Computed values

potassium tin telluride K2Sn3Te5 [C2/m], (100) facet, 13.6 Å thick film / r²SCAN / ionization energy 3.88 eV
cesium silver ruthenium bromide CsAgRuBr6 [P312] / PBEsol / density 4.226 g/cm³ / mean distance to the nearest neighbour 2.623 Å / lattice constant a 6.836 Å / lattice constant c 7.975 Å / mean distance from Br to its nearest neighbour 2.469 Å
intermetallic Ca2YZn3 (110) [P4/mmm], 7.6 Å thick film / HSE06 (remark: doubtful) / density of states within about 0.2 eV of the Fermi level 0.802 states/eV per atom
Pd9Cu2Zn [P4/mmm], neutral Pd vacancy (site 1 of 4), 48-atom cell, from the pure elements / r²SCAN / formation energy 1.10 eV
nickel silicide Ni4Si [I4/m], Zn substituting for Ni, 4.17% Zn substitution / HSE12s / density of states within about 0.4 eV of the Fermi level 0.544 states/eV per atom
CuAsF5 [C2/c], O substituting for F (next to 1 As), 1 out of 20 / PBEsol+DMFT (remark: not the ground state) / largest lasting moment of a d shell in the paramagnet 1.013 μB / largest instantaneous moment of a d shell 1.113 μB
gadolinium copper oxide GdCuO2 [R-3m], (11-20) facet, 3.6 Å thick film / PBEsol / calculated band gap 1.93 eV
intermetallic VNi2Zn (110) [P4/mmm], 3.6 Å thick film / r²SCAN / mean distance to the nearest neighbour 2.431 Å / distance between the film's outermost nuclei 2.057 Å / shortest distance between two atoms 2.399 Å
BaZnAlSi2 [I-4m2], neutral Ba vacancy, 25-atom cell, from the pure elements / MACE-MPA-0 (machine-learned potential) (remark: doubtful: it relaxed to a cell whose proportions differ from the given one's by over 8%) / formation energy 2.44 eV
In5P2AsSb2 [Imm2] / PBEsol / formation energy -0.13 eV per atom
lanthanum copper cobalt phosphide LaCuCoP2 [I-4m2] / LDA / density of states within about 0.2 eV of the Fermi level 0.610 states/eV per atom
BZO (BaZrO3) [R-3c] / PET-OMAD-S (machine-learned potential) / volume 14.6 Å³ per atom; vs expt.: BaZrO3 (Pm-3m): volume 14.73 Å³/atom (diffraction)